Within SevenNet-0 (machine-learned potential), the rubidium gold copper selenide Rb2AuCuSe2 [#12] is found to have a V/N of 34.9 Å³ per atom.
ScTeSe [Cm] was studied in r²SCAN, where its V/N equals 28.0 Å³ per atom.
AlIn2P3 [P6322] was studied in LDA, where its V/N equals 18.9 Å³ per atom.
Within HSE, the Ta-Ni-Co compound Ta4NiCo [#97] is found to have a V/N of 15.3 Å³ per atom.
the barium calcium sulfide BaCaS2 [#166] was studied in LDA, where its V/N equals 26.1 Å³ per atom.
Within GGA-PBEsol, the cesium gold bromide Cs3Au2Br [#71] (under an applied pressure of 1 GPa) is found to have a V/N of 42.2 Å³ per atom.
Ti2NbAu [P4/mmm] was studied in HSE, where its V/N equals 17.0 Å³ per atom.
Within GGA-PBEsol, the magnesium chromium oxide MgCr2O5 [#63] is found to have a V/N of 12.3 Å³ per atom.
Within r²SCAN, the tin lead telluride Sn2PbTe3 [#182] is found to have a V/N of 33.8 Å³ per atom.
Within r²SCAN, the Hf-Zr compound HfZr2 [#189] is found to have a V/N of 23.1 Å³ per atom.
Within vdW-DF-cx, SrMg2Sn2 [I4/mmm] is found to have a V/N of 28.2 Å³ per atom.
Within GFN1-xTB (tight binding), InBi3Se3Te3 [#160] is found to have a V/N of 27.8 Å³ per atom.
Within HSE, the Nb-Cr-Fe compound Nb2CrFe [#225] is found to have a V/N of 14.2 Å³ per atom.
Within AM05, the Ti-Cu-Al compound Ti3CuAl2 [#156] is found to have a V/N of 15.6 Å³ per atom.
Within OFR2, L12 Ir3Ti (under an applied pressure of 5 GPa) is found to have a V/N of 14.0 Å³ per atom. Measurements on Ir3Ti (Pm-3m) at ambient pressure find a volume of 14.36 Å³/atom (diffraction).
Within rVV10, VTaMgO2F8 [#8] is found to have a V/N of 15.0 Å³ per atom.